DFT results

formula, symmetry, case, theory, remark, result, lab value
Ag3 Hf1 Na1 S4, "P-43m, #215", -, TASK, -, calculated minimum direct band gap 3.238 eV, -
Na2CuAsTe4, I-42m, -, HISS, doubtful, calculated minimum direct band gap 0.732 eV, -
Pb3 S5 Se1 Sn3, "Cm, #8", +1.5% isotropic strain within the (100) plane, r2SCAN, -, calculated minimum direct band gap 1.060 eV, -
ordered In0.5Al0.5Sb, "R3m, #160", -0.75% isotropic strain within the (0001) plane, B3PW91, -, calculated minimum direct band gap 1.390 eV, -
Al1 B5 N6, "P3m1, #156", at a pressure of 2.5 GPa, LDA, -, calculated minimum direct band gap 4.719 eV, -
Zn2GeSiN4, I-4, -1% biaxial strain in the (001) plane, EV93, -, calculated minimum direct band gap 2.881 eV, -
ordered Cd0.5Zn0.5Se0.5Te0.5, "R3m, #160", "(10-10) biaxial strain, ε_∥ = +1.6%, ε_⊥ = 0", r2SCAN, -, calculated minimum direct band gap 1.012 eV, -
ordered ZnS0.2Se0.6Te0.2, "R3m, #160", -, r2SCAN, -, calculated minimum direct band gap 0.867 eV, -
Be1 Cd1 Hg1 S4 Zn1, "Pm, #6", -, HSE06, -, calculated minimum direct band gap 2.291 eV; direction-averaged hole mass m_h (harmonic mean) 0.429 m_e; Voigt–Reuss–Hill shear modulus 28.62 GPa; Young's modulus (Voigt–Reuss–Hill average) 75.56 GPa; ν_VRH 0.320; longitudinal acoustic velocity (polycrystalline average) 4.604 km s⁻¹, -
O2 P2 S3 Sr2, "C2/m, #12", -, RS-DDH, -, calculated minimum direct band gap 1.766 eV, -
ordered Zn0.5Hg0.5S, "Pmn2_1, #31", -, M06-2X, -, calculated minimum direct band gap 3.934 eV, -
BaPdO3, P6322, -, HSE06, -, calculated minimum direct band gap 3.621 eV, -
Br1 I2 Rb3, "P-3m1, #164", -, SCAN, -, calculated minimum direct band gap 4.278 eV, -
InAlP2, I-42d, -3% biaxial strain in the (001) plane, LDA, -, calculated minimum direct band gap 1.698 eV, "In0.5Al0.5P (zincblende random alloy, F-43m): smallest direct gap 2.6 eV (film, low-temperature optical absorption)"
CFC-12, "Fdd2, #43", at a pressure of 1.5 GPa, rVV10, -, calculated minimum direct band gap 5.247 eV, -
Al5As3P2, R3m, -, PBE0, -, calculated minimum direct band gap 3.709 eV, -